First-principles data

Compound, Symmetry, System, expt., Method, Calculated band-gap energy [eV]
α-Zr, -, -, "band gap 0 eV (a metal, no gap)", revPBE, 0.0
orthorhombic ordered W0.5Mo0.5Se2, Pmma, "nanosheet, number of layers: 2", "W0.5Mo0.5Se2 (monolayer, P63/mmc): optical gap 1.65 eV (monolayer, 12 K, photoluminescence)", GLLB-SC, 1.7
orthorhombic CuInSnO4, Imma, -, -, DFT-PBEsol, 0.0
InGa3As4, Cm, -, "In0.25Ga0.75As (alloy, F-43m): band gap 1.18 eV (film, strained on GaAs, optical measurement)", DFT (LDA), 0.0
triclinic ordered BaSe0.25S1.75, P1, -, -, PBE0, 3.1
InSc3Al2N6, Cm, -, -, HSEsol, 3.5
trigonal CO2 (0001) surface, P3121, 6.1 Å thick film, -, DFT-PBEsol, 5.1
orthorhombic Li2BaSi, Pmmn, -, -, PW91, 0.0
monoclinic CdPbO2, P21/m, -, -, HSE06@PBE, 1.8
rhombohedral ordered InSe0.5S0.5, R3m, "nanosheet, number of layers: 3", -, PBE0@PBE, 2.1
diamond-cubic Ge (111) surface, -, 10.0 Å thick hydrogen-passivated film, -, DFT-PBEsol, 0.3
hexagonal HfSe2, P63/mmc, -, "HfSe2 (phase not stated): band gap 1.13 eV (indirect, bulk)", DFT (LDA), 0.0